First-principles data

Measurements on ZnS (4-layer polytype, P63mc) at ambient pressure find a volume of 19.81 Å³/atom (diffraction). Within LDA, 4H-ZnS (P63mc) (at 5 GPa) is found to have an average volume per atom of 17.5 Å³ per atom.

Within PBEsol, Ag2CdI4 (I-42m) (-1.2% biaxial strain in the (100) plane) (remark: without LO-TO splitting) is found to have a highest Γ-point phonon frequency of 146 cm⁻¹.